DFT results

wurtzite ZnTe in P63mc, +0.75% uniaxial strain along [11-20]; r2SCAN0; computed lowest direct bandgap 3.197 eV; vs experimental value: ZnTe (P63mc): band gap = 2.3 eV (nanostructure, micro-photoluminescence of single nanowires at room temperature)
hawleyite (CdS); DD-PBE0; computed lowest direct bandgap 2.100 eV; vs experimental value: band gap = 2.42 eV (sphalerite, 298 K)
SnHgF6 in R-3; DD-r2SCANH; computed lowest direct bandgap 7.363 eV
GaSc3N4 in Cmmm, with the lattice vectors of Sc3InN4; hybrid DFT (HSE06); computed lowest direct bandgap 1.671 eV
TlY2CsS4 in P-6m2, with the lattice vectors of CsY2TlSe4; HLE16; computed lowest direct bandgap 3.454 eV
zinc blende AlP, (111) plane strained biaxially by -1.5%; r2SCAN0; computed lowest direct bandgap 5.288 eV; vs experimental value: unstrained AlP (zincblende, F-43m): smallest direct gap = 3.63 eV (4 K, optical)
GaIn2NaI4 in P2/m, -0.75% [001] uniaxial strain; TM (remark: doubtful: the differences between the cells may be largely numerical noise or rounding); computed lowest direct bandgap 1.152 eV
Ca2RbCl5 in Immm, under 3 GPa; DFT (r2SCAN); computed lowest direct bandgap 5.235 eV
Hf2Pb3O7 in I4/mmm; hybrid DFT (HSE06); computed lowest direct bandgap 3.054 eV
AlB2N3 in P3m1, +1% [11-20] uniaxial strain, lateral dimensions fixed; optPBE-vdW; computed lowest direct bandgap 4.419 eV
Ba2OS in R-3m; LAK; computed lowest direct bandgap 2.668 eV
SiO2 in C2, -1.5% [100] uniaxial strain; r2SCAN+D4; computed lowest direct bandgap 6.553 eV; vs experimental value: unstrained SiO2 (P42/mnm): optical gap = 8.75 eV (single crystal, 290 K, optical absorption threshold)